Calculated properties

We ran r²SCAN on Mg6AlSn intermetallic (space group Amm2, orthorhombic) and found that its electron-phonon coupling constant λ is 0.408 and its mean free path of electrons at room temperature is 11.75 nm.
We ran r²SCAN on CaPtN (calcium platinum nitride) (space group P4_2/mmc, tetragonal) ((110) in-plane biaxial strain of +3%) and found that its calculated bandgap energy is 0.0 eV.
We ran PET-OMat-S (machine-learned potential) on HfZr3CN3 (space group Pmm2, orthorhombic) and found that its atomic volume is 12 Å³ per atom.
We ran SevenNet-l3i5 (machine-learned potential) on K2NaLuF6 (potassium sodium lutetium fluoride) (space group I4/m, tetragonal) and found that its enthalpy of formation is -3.4 eV per atom.
We ran GGA-PBEsol on V2CSn MAX phase and found that its electron-phonon resistivity at 300 K is 24 μΩ-cm.
We ran PET-MAD-S 1.6 (machine-learned potential) on K3NaN4F2 (space group Cm) and found that its lowest Γ-point phonon frequency excluding acoustic modes (imaginary reported as negative) is 78.25 1/cm.
We ran r2SCAN+D3(BJ) on SiSSe (space group C2/m, monoclinic) (at p = 4 GPa) and found that its atomic volume is 22 Å³ per atom.
We ran GGA-PBEsol on K3AuC4N4 (space group R3c) and found that its enthalpy of formation is -0.1 eV per atom.
We ran MACE-MPA-0 (machine-learned potential) on LaCo2B2 (space group I4/mmm) (-2% biaxial strain in the (001) plane) and found that its lowest Γ-point phonon frequency excluding acoustic modes (imaginary reported as negative) is 128.1 1/cm.
When In2B4As3Bi3 (space group P3m1) is calculated with GGA-PBEsol, the Voigt–Reuss–Hill shear modulus is 40.16 GPa, the E_Hill is 101.4 GPa, the elastic constant C11 is 124.4 GPa, the elastic constant C12 is 40.30 GPa, the elastic constant C13 is 37.25 GPa and the elastic constant C33 is 164.7 GPa.
We ran r²SCAN on B5N4P (space group I-4, tetragonal) (+2.4% [001] uniaxial strain, lateral dimensions fixed) and found that its ⟨d_NN⟩ is 1.628 Å, its distance from boron to the closest atom in its first coordination shell is 1.598 Å and its largest B–ligand distance in the first coordination shell is 1.853 Å.
We ran GGA-PBEsol on CuAgCdSnSSe3 (space group P1, triclinic) and found that its Voigt–Reuss–Hill shear modulus is 17.96 GPa, its E_Hill is 49.01 GPa, its maximum phonon frequency at Γ (simulation cell) is 308.7 1/cm, its mixing enthalpy with respect to Cm Ag2CdSnSSe3 and Cm Cu2CdSnSSe3 is -2.395 meV per atom, its ν (Hill average) is 0.364 and its speed of sound (longitudinal, polycrystalline) is 3.855 km/s.
We ran BEEF-vdW on ordered VI0.25Br1.75 (space group P3m1, trigonal) (remark: not the ground state) and found that its largest single-site spin moment (m_max) is 2.709 μ_B and its mixing enthalpy with respect to P-3m1 VI2 and P-3m1 VBr2 is 5.355 meV per atom.
We ran PET-OMAD-S (machine-learned potential) on Ir4NiSi2 (iridium nickel silicide) (space group R-3m, rhombohedral) ((0001) in-plane biaxial strain of +3%) (remark: without LO-TO splitting) and found that its highest phonon wavenumber at q = 0 (without LO–TO splitting) is 380 1/cm.
We ran GGA-PBEsol on ordered Ti0.5Zr0.5S0.5Se1.5 (space group P3m1, trigonal) (remark: doubtful: it includes the strain energy of another functional's geometry) and found that its enthalpy of formation is -1.1 eV per atom.
When MgAg2SnSe4 (space group I-42m) (+1% biaxial strain in the (100) plane, other dimensions held) is calculated with r²SCAN, the lowest Γ-point phonon frequency excluding acoustic modes (imaginary reported as negative) is 36.83 1/cm.
We ran MACE-MPA-0 (machine-learned potential) on Rb2In2PbSn intermetallic (space group P4mm, tetragonal) (+3.6% [001]/[110] shear strain) (remark: without LO-TO splitting) and found that its highest phonon wavenumber at q = 0 (without LO–TO splitting) is 109 1/cm.
We ran r²SCAN on Ir2Pt intermetallic (space group Immm, orthorhombic) (cell parameters taken from Ir2Ni) and found that its ⟨d_NN⟩ is 2.606 Å and its mean distance between the platinum site and the 12 closest atoms is 2.644 Å.
We ran MACE-MPA-0 (machine-learned potential) on Hf2Sn intermetallic (space group I4/mcm, tetragonal) and found that its Voigt–Reuss–Hill shear modulus is 49.11 GPa, its E_Hill is 129.2 GPa, its elastic constant C11 is 171.8 GPa, its elastic constant C12 is 107.7 GPa, its elastic constant C13 is 74.81 GPa and its elastic constant C33 is 189.6 GPa.
We ran HSE on ordered Sr0.75Ca0.25Se2 (space group P2, monoclinic) and found that its a is 8.768 Å, its b-axis length is 4.705 Å, its cell length c is 9.261 Å, its calculated density is 4.524 g cm⁻³, its ⟨d_NN⟩ is 2.644 Å and its lattice angle β of the conventional cell is 116.1 deg.
We ran HSE on Pb2TiF8 (space group C2/m) and found that its calculated bandgap energy is 4.4 eV.
When ilmenite-type SnTiO3 (space group R-3, rhombohedral) is calculated with WC, the calculated bandgap energy is 1.2 eV. Experimentally, SnTiO3 (R-3) has a band gap of 1.82 eV (powder, diffuse reflectance).
We ran r2SCAN+D4 on GaCl2I (space group P-1, triclinic) (at p = 0.5 GPa) and found that its calculated lowest direct bandgap is 3.677 eV.
We ran GGA-PBEsol on ordered Ge0.75Sn0.25Se0.25Te0.75 (space group P4/mmm, tetragonal) and found that its B_0 is 54 GPa.
When Na3ZnF6 (space group C2/m) is calculated with GGA-PBEsol, the enthalpy of formation is -2.3 eV per atom.
We ran r²SCAN on LuNi4Au intermetallic (space group F-43m, cubic) and found that its calculated density is 12.56 g cm⁻³, its ⟨d_NN⟩ is 2.551 Å, its a is 6.845 Å and its mean distance between the lutetium site and the 16 closest atoms is 2.870 Å. In the lab, LuNi4Au (F-43m) shows a = 6.948 Å (MgSnCu4 type, X-ray powder diffraction).
When ScSb2Se2S2Br (space group C2/m, monoclinic) (ε_[010] = +2%, uniaxial) is calculated with SevenNet-0+D3(BJ) (machine-learned potential), the lowest Γ-point phonon frequency excluding acoustic modes (imaginary reported as negative) is 37.95 1/cm.
When InSbO4 (space group Cmcm) is calculated with GGA-PBEsol (remark: without LO-TO splitting), the highest phonon wavenumber at q = 0 (without LO–TO splitting) is 760 1/cm.
We ran r2SCAN+SOC on Na2MgTiTe4 (sodium magnesium titanium telluride) (space group P2/m, monoclinic) and found that its calculated bandgap energy is 0.0 eV.
We ran PET-OMat-S (machine-learned potential) on CaAg3Ga2 intermetallic (space group P6/mmm, hexagonal) and found that its atomic volume is 20 Å³ per atom.
We ran BEEF-vdW on SnMoS3Te (space group P3m1, trigonal) and found that its atomic volume is 25 Å³ per atom.
When Ba3Sn2PbO9 (space group P-3m1) is calculated with r²SCAN, the atomic volume is 15 Å³ per atom.